Simulation summary

MnZr2Se4 [C2/m] / PBEsol+DMFT at 600 K with a fixed double counting / magnetic-ion contribution to the states at the poorer edge of the DMFT gap (0 if there is no gap or a wide band sets it) 0.00 % / average long-lived magnetic moment of the Mn atoms from DMFT 4.00 μ_B
Li17Mg5Mn4N16 [P1] / r2SCANh / volume 10 Å^3/atom
CaTcO3 [Pnma], transition: Néel / HSE06 fit to orders, Monte Carlo / T_N (HSE06, fit to magnetic configurations) 511 K [measured: Néel temperature 800 K (roughly, by neutron diffraction)]
Ti3Ta3Mn6Ge5Si [Amm2] / DFT-r2SCAN / G 89 GPa / elastic modulus (E) 222 GPa
HgAs4 [P21/c] / r2SCAN+rVV10 / crystallographic density Dx 6.60 g/cc / signed distance to the hull of all other phases (positive above) 52 meV per atom / cohesive energy (E_coh) 2.55 eV atom⁻¹
AuRhS2 [R-3m] / DFT-r2SCAN / G 36 GPa / elastic modulus (E) 99 GPa
MnTi2GeO6 [P1] / r2SCAN+U / computed energy band gap 1.0 eV
AuGaSiO5 [Pmma] / DFT-r2SCAN / formation energy -1.8 eV atom⁻¹